formula & space group & case & method & remark & calculated bandgap [eV] & expt. \\
\hline
Cs2CaZn2S4 & C2/m & +2% uniaxial strain along [010] & hybrid DFT (HSE06) & - & 3.6 & - \\
Bi₂InSbTe₆ & Pm & - & r2SCAN0 & - & 1.1 & - \\
Zr2V2Ge3 & C2/m & - & DFT (LDA) & - & 0.0 & - \\
In4Al2NAs5 & P3m1 & - & N12 & - & 0.0 & - \\
AlAs₂In₅P₄ & P1 & (010) biaxial strain, ε = +0.5% & hybrid DFT (HSE06) & - & 1.5 & - \\
C4N4O4Si & P21/c & - & HSE06+D3(BJ) & - & 7.3 & - \\
intermetallic CoPd₃ & R-3m & at 15 GPa & PBEsol+DMFT & - & 0.0 & - \\
NiS₂ (nickel sulfide) & P-3m1 & - & DFT-PBEsol & - & 0.0 & NiS2 (pyrite, Pa-3): band gap 0.3 eV \\
Rb₃AlF₆ (rubidium aluminum fluoride) & I4/mmm & at the lattice parameters of Cs₃AlF₆ & hybrid DFT (HSE06) & - & 7.0 & - \\
ordered VMn₂Ge₀.₅Si₀.₅ & P4/mmm & - & HSE12 & - & 0.0 & - \\
KSrSb (potassium strontium antimonide) & P4/nmm & - & hybrid DFT (HSE06) & - & 1.8 & - \\
CaN₆ (calcium nitride) & P2₁/m & - & hybrid DFT (HSE06) & - & 4.7 & - \\
C₁₄H₁₆Cu₂N₈S₄ & P-1 & at 1 GPa & HLE16 & - & 0.6 & - \\
MnO (manganese oxide) & Cm & - & DFT (r2SCAN) & doubtful & 0.6 & MnO (Fm-3m): band gap 4.1 eV (powder, O K-edge x-ray emission and absorption) \\
As₂GaInORb₂ & Cm & - & hybrid DFT (HSE06) & - & 1.6 & - \\
hexagonal SrNiO3 & P63/mmc & -1.5% uniaxial strain along [1-100] & HISS & - & 3.7 & - \\
CdAuF₅ (cadmium gold fluoride) & P-1 & (001) biaxial strain, ε = -0.75% & evGW0@r2SCAN & - & 6.5 & - \\
intermetallic Pt₂PdCo₃ & P3m1 & - & hybrid DFT (HSE06) & - & 0.0 & - \\
C₆H₁₀INO₂ & P-1 & - & PBEsol+D3(BJ) & - & 3.7 & - \\
Al₂NP & Cm & - & DFT-PBEsol & - & 0.5 & - \\
ordered K₀.₅Na₀.₅Sr₀.₅Ca₀.₅I₃ & R3 & -1% strain applied along the [11-20] axis & DFT-PBEsol & - & 3.9 & - \\
C₆H₁₂N₂O₈ & P-1 & at 4 GPa & rVV10 & - & 3.8 & - \\
BaTiSn₂O₆ (barium titanium tin oxide) & P4mm & at the lattice parameters of BaZrSn₂O₆ & r2SCANh & - & 2.8 & - \\
Pd₇PbP₂ (palladium lead phosphide) & I4/mmm & - & WC & - & 0.0 & - \\